Computed values

| Formula | Space group | System | observed | Functional | Remark | Mean atomic volume [Å³ per atom] |
|---|---|---|---|---|---|---|
| GaAlAsSb | Pmm2 | - | - | PET-OMat-S (machine-learned potential) | - | 26.8 |
| SnBaTe2 | R-3m | - | - | revPBE | - | 40.0 |
| HfGeSi2O8 | Pmmm | at 20 GPa | - | r2SCAN | - | 8.9 |
| Co3Pd3In2Sb2 | Pmm2 | - | - | PBEsol | - | 16.8 |
| NiPt8Fe7 | Cmmm | at 16 GPa | - | PBEsol | - | 12.6 |
| AlCrTiC | P-3m1 | P3m1 configuration, 17% heteroatomic pairs | - | MACE-MPA-0 (machine-learned potential) | - | 12.4 |
| ZnMgAsCl | P3m1 | - | - | LDA | doubtful: the cell's symmetry or starting geometry may have kept it from a lower structure | 24.2 |
| Zn2CaP2 | P-3m1 | (10-10)-plane biaxial strain: +1.5% | unstrained Zn2CaP2 (P-3m1): volume 19.31 Å³/atom (diffraction) | PBEsol | - | 19.0 |